DFT results

1. Ag2Ga2S3Te in P3m1, trigonal: LAK (remark: doubtful: it includes the strain energy of another functional's geometry) ΔEf -0.10 eV/atom
2. Ge3Si7 in R3m, rhombohedral: r2SCAN-L ΔEf 0.02 eV/atom
3. Mo6As5P in P-62m, hexagonal: DFT (PBEsol) isotropic aggregate VP 6.464 km/s, shear sound speed (polycrystalline) 3.681 km/s, Debye temperature from elastic constants 488.4 K
4. PbWF6 in P312, trigonal: r2SCAN meta-GGA density of electronic states g(E) within roughly 0.2 eV on either side of the Fermi level 1.751 states/eV per atom
5. InGa4N5 in Imm2, orthorhombic: HLE16 average electron effective mass 0.18 m_0
6. fluorite-type PtSn2, +1% biaxial strain in the (111) plane: optB88-vdW (remark: without LO-TO splitting) highest optical phonon frequency at Γ 129 cm⁻¹
7. La2Ni2AsP in Amm2, orthorhombic: PBEsol+DMFT largest paramagnetic-state d-shell local moment at long times 0.049 Bohr magnetons, largest instantaneous d-electron local moment 1.000 Bohr magnetons, quasiparticle mass enhancement 1/Z 1.140
8. MnIr2Al in Fm-3m, cubic, on the lattice of MnCo2Al: r2SCAN+rVV10 net magnetic moment μ 1.00 Bohr magnetons per atom
9. CdIn2S2Se2 in C2, monoclinic: PET-OMAD-S (machine-learned potential) shear modulus (VRH average) 15.39 GPa, VRH-averaged elastic modulus E 38.93 GPa, Poisson's ratio (Voigt–Reuss–Hill average) 0.265, isotropic aggregate VP 3.098 km/s, shear sound speed (polycrystalline) 1.753 km/s, Debye temperature from elastic constants 194.1 K
10. LuScSe2BrCl in Pmm2, orthorhombic: DFT-LDA average electron effective mass 0.90 m_0
11. Ba2OsInO6 in Fm-3m, cubic: r2SCAN meta-GGA (remark: not the ground state) volume 14.0 Å³/atom
12. D019 Ti3Ga: r2SCAN meta-GGA volume 16.2 Å³/atom [experiment: volume 16.54 Å³/atom (diffraction)]
13. GaAl5SbAs5 in P3m1, trigonal, -4.5% biaxial strain in the (0001) plane, other dimensions held: evGW0@r2SCAN calculated VBM–CBM gap 0.99 eV
14. TiPtRu2 in P4/mmm, tetragonal: PET-OMat-S (machine-learned potential) lowest Γ-point phonon frequency excluding acoustic modes (imaginary reported as negative) 108.5 cm⁻¹
15. Ag5Pd in R32, rhombohedral: SevenNet-l3i5 (machine-learned potential) lowest Γ-point phonon frequency excluding acoustic modes (imaginary reported as negative) 70.51 cm⁻¹
16. Be5Pt in F-43m, -3.6% biaxial strain in the (001) plane: PET-OMat-S (machine-learned potential) volume 8.4 Å³/atom
17. Mg2HgO3 in Cmcm, orthorhombic: N12-SX calculated VBM–CBM gap 0.00 eV
18. TiVGe in P-62m, hexagonal: r2SCAN meta-GGA density of electronic states g(E) within roughly 0.2 eV on either side of the Fermi level 0.689 states/eV per atom, spin polarisation of the electronic states near the Fermi level 9.32 %, largest on-site spin moment 1.520 Bohr magnetons, ΔE (vs. P4/nmm phase) 77.76 meV atom⁻¹
19. AgCu5 in P4/mmm, tetragonal, +1.5% uniaxial strain along [110]: EAM (force field) lowest Γ-point phonon frequency excluding acoustic modes (imaginary reported as negative) 76.48 cm⁻¹
20. Ru2Rh4In5Ga in I4mm, +3% uniaxial strain along [110]: SCAN+rVV10 density of electronic states g(E) within roughly 0.4 eV on either side of the Fermi level 0.394 states/eV per atom
21. vacancy-ordered double perovskite Rb2PbCl6, on the lattice of Rb2PoCl6: DFT-LDA calculated smallest valence-to-conduction band gap at the same k-point 0.499 eV
22. TiTa2Si2C5 in P3m1, trigonal: HSEsol volume 12.1 Å³/atom
23. MgCd2Se2Te in Imm2, orthorhombic: r2SCAN+rVV10 volume 29.7 Å³/atom
24. La4AsPI4 in C2/m, monoclinic: r2SCAN+D3(BJ) ΔEf -1.98 eV/atom
25. PdPt5Ag2 in Immm, orthorhombic, +1.6% uniaxial strain along [001]: PET-OMat-S (machine-learned potential) (remark: without LO-TO splitting) highest optical phonon frequency at Γ 207 cm⁻¹
26. Zn5NiV4O16 in C2/m: LDA+U net magnetic moment μ 0.08 Bohr magnetons per atom
27. Mg2Bi2AsP in C2: TPSS (remark: doubtful: the cell and its end members may not have kept one structure) excess enthalpy over a mechanical mixture of C2 Mg2AsP3 and C2 Mg2Bi3As 16.05 meV atom⁻¹
28. BN in Fmm2, +3.6% shear strain between [001] and [010]: GFN1-xTB (tight binding) ΔE vs. the undeformed cell 0.003 meV atom⁻¹, shear stress -0.006 GPa
29. PdPtTe10 in P-1, triclinic: r2SCAN+SOC density of electronic states g(E) within roughly 0.4 eV on either side of the Fermi level 0.412 states/eV per atom
30. Au2GaAlSe4 in I-42m, tetragonal: vdW-DF-cx (remark: without LO-TO splitting) highest optical phonon frequency at Γ 355 cm⁻¹
31. Pb2ZnO2Br2 in C2/m, monoclinic: r2SCAN+rVV10 ΔEf -1.41 eV/atom
32. In2SiGeO6 in P31m, trigonal: HSE06 hybrid DFT isotropic aggregate VP 6.206 km/s, shear sound speed (polycrystalline) 3.272 km/s, Debye temperature from elastic constants 451.3 K